AuGaSeTe [#123]; PBE+D4; formation energy -0.18 eV per atom
FeZn$_{13}$ [#12]; PBEsol; length of lattice vector a 10.56 angstrom; unit-cell edge length b 7.408 angstrom; lattice parameter c 5.007 angstrom; density ρ 7.827 g/cm3; ⟨d$_{NN}$⟩ 2.525 angstrom; β (conventional cell) 101.0 °; vs experiment: a = 10.862, b = 7.608, c = 5.061 Å (X-ray diffraction, on the paper's own axes), density 7.18 g/cm³ (monoclinic)
ordered AlP$_{0.5}$As$_{0.5}$ [#160], +3% strain applied along the [0001] axis; PBE; strain energy 8.141 meV per atom; uniaxial stress σ (positive in tension) 3.919 GPa
O$_{7}$ScSi$_{2}$Y [#5]; PBE; density ρ 3.662 g/cm3; ⟨d$_{NN}$⟩ 1.739 angstrom; length of lattice vector a 6.748 angstrom; unit-cell edge length b 8.768 angstrom; lattice parameter c 4.731 angstrom; β (conventional cell) 101.9 °
ordered Ge$_{0.25}$Sn$_{0.75}$ [#115]; PBE (remark: doubtful); density of states N(E) averaged over approximately E$_{F}$ ± 0.2 eV 0.095 states/eV per atom
Ga2NAs [P3m1]; PBE; volume per atom 17.6 A^3/atom
Br$_{2}$MoP$_{2}$Re [#187]; PBE+D3(BJ); density of states N(E) averaged over approximately E$_{F}$ ± 0.2 eV 0.622 states/eV per atom
Ga$_{3}$LaLi [#119]; PET-MAD-S 1.6 (machine-learned potential); lowest optical-branch frequency at the BZ center (negative for an imaginary mode) 71.40 cm^-1
Co$_{8}$Mo$_{2}$NbTa [#156], uniaxial ε_[1$\bar{1}$00] = +2%, ε$_{⊥}$ = 0; PBEsol; ⟨d$_{NN}$⟩ 2.438 angstrom; distance from molybdenum to the closest atom in its first coordination shell 2.670 angstrom; largest Mo–ligand distance in the first coordination shell 2.870 angstrom
GaBNP [P-6m2]; LDA (remark: doubtful); density of states N(E) averaged over approximately E$_{F}$ ± 0.2 eV 0.223 states/eV per atom
CoNi$_{3}$ [#166], uniaxial ε_[0001] = -1.5%, ε$_{⊥}$ = 0; LDA; density of states N(E) averaged over approximately E$_{F}$ ± 0.2 eV 1.268 states/eV per atom; mean carrier speed at the Fermi energy 2.818 10⁵ m/s; DOS spin polarization near E$_{F}$ -72.12 %; maximum atom-resolved spin moment 1.558 μ_B; vs experiment: unstrained CoNi3 (alloy, Fm-3m): ordered moment 1.9 μB (for Co, neutron diffuse scattering)
HfZrSe2Te2 [P2/m], +1.2% uniaxial strain along [001]; r²SCAN+D3(BJ); density of states N(E) averaged over approximately E$_{F}$ ± 0.2 eV 0.082 states/eV per atom; strain energy 1.137 meV per atom; uniaxial stress σ (positive in tension) 1.078 GPa
AlGaO$_{6}$Sc$_{2}$ [#187], -1.2% strain applied along the [11$\bar{2}$0] axis; optB88-vdW; theoretical band-gap energy 3.28 eV
Cr$_{2}$MoN$_{3}$ [#189], P$\bar{6}$2m site ordering, fraction of unlike pairs = 50%; PBE; density of states N(E) averaged over approximately E$_{F}$ ± 0.4 eV 0.666 states/eV per atom
zinc-blende AsGa [#216], biaxially strained by -1% in the (110) plane; TASK; CBM effective mass 0.08 m0; vs experiment: unstrained AsGa (cubic, F-43m): electron mass 0.067 m_e (300 K)
HgS$_{4}$Se$_{4}$Zn$_{7}$ [#6], biaxially strained by -1% in the (001) plane; PBE; hole effective mass (harmonic mean over directions) 0.316 m0; strain energy 1.905 meV per atom; average in-plane stress (tensile positive) -1.230 GPa
CdO$_{6}$Zn$_{5}$ [#8]; MACE-MPA-0 (machine-learned potential); volume per atom 13.1 A^3/atom
ordered Ta$_{0.375}$Nb$_{0.625}$N [#6]; PET-OMAD-S (machine-learned potential); lowest optical-branch frequency at the BZ center (negative for an imaginary mode) 148.5 cm^-1
Hf3S4Se2 [P-3m1], P-3m1 order with 33% unlike pairs; optB86b-vdW; volume per atom 23.0 A^3/atom
LiNiVF6 [P42nm]; PBE+U; volume per atom 11.4 A^3/atom
BaCaTi2O6 [Fm-3m], +3% biaxial strain in the (110) plane; rigid-ion Morse (force field); volume per atom 12.7 A^3/atom
Hf3ZrO8 [Pmm2]; PBE0@PBE; theoretical E$_{g}$ (direct) 7.181 eV
AsB$_{2}$Bi$_{2}$In [#8]; r²SCAN; density ρ 7.763 g/cm3; ⟨d$_{NN}$⟩ 2.290 angstrom; length of lattice vector a 13.79 angstrom; unit-cell edge length b 3.600 angstrom; lattice parameter c 5.904 angstrom; β (conventional cell) 113.3 °
FeMnNi$_{6}$ [#123], biaxially strained by -1.2% in the (001) plane; LDA; magnetization M 1.13 Bohr magnetons per atom
PbCl2 [P42/mnm], on the lattice of CaCl2; PBE; theoretical band-gap energy 2.75 eV; vs experiment: unstrained PbCl2 (orthorhombic, Pnma): band gap 4.88 eV (298 K)
ordered Si$_{0.5}$Ge$_{0.5}$ [#8]; Tersoff (force field); volume per atom 23.4 A^3/atom
NiPd [#99]; PBEsol; volume per atom 12.6 A^3/atom
Ba2ZrTiO6 [P4/mmm], -1% biaxial strain in the (001) plane; PBE; strain energy 3.092 meV per atom; average in-plane stress (tensile positive) -3.400 GPa
MgZnSSe [P3m1]; LDA; formation energy -1.09 eV per atom
Mn5Fe5B4Si2 [Cm]; PET-OMat-S (machine-learned potential); formation energy -0.41 eV per atom
hexagonal NW [#187], biaxially strained by +1.2% in the (0001) plane; optB88-vdW; density of states N(E) averaged over approximately E$_{F}$ ± 0.2 eV 0.522 states/eV per atom; mean carrier speed at the Fermi energy 6.873 10⁵ m/s; strain energy 5.397 meV per atom; average in-plane stress (tensile positive) 7.012 GPa
ordered In$_{0.75}$Ga$_{0.25}$P [#215]; MACE-MPA-0 (machine-learned potential); volume per atom 25.2 A^3/atom